Computed values

formula	symmetry	case	functional	result	experimental value
ordered Ca0.5Sr0.5O2	I422	-	vdW-DF2	softest optical mode frequency at q = 0 (negative if unstable) 170.6 cm-1	-
Ta3CN2	Imm2	+3% biaxial strain in the (001) plane	PW91	N(E) within ~0.4 eV of EF 0.234 states/eV per atom	-
SnAl2MgO6	R32	-	LDA	electron effective mass m* 0.33 mₑ	-
Ga	Cmce	-	PBE	V/N 20.7 A^3/atom	volume = 19.59 Å³/atom (diffraction)
Fe2Ta	P6_3/mmc	-	PBEsol	total magnetic moment per atom 0.79 μ_B/atom	-
SnGeSi	C2/m	+1% (001) biaxial strain	SCAN	N(E) within ~0.2 eV of EF 0.056 states/eV per atom	-
Ta2LiNaSe6	Cmmm	-	MACE-MPA-0 (machine-learned potential)	G_VRH 25.61 GPa; Hill-averaged Young's modulus 67.61 GPa; VRH Poisson's ratio 0.320; polycrystalline longitudinal sound velocity 4.023 km s⁻¹; isotropic aggregate VS 2.070 km s⁻¹; Debye temperature from elastic constants 239.1 K	-
PbZn2SeTe2	Imm2	-	PET-OMAD-S (machine-learned potential)	V/N 31.1 A^3/atom	-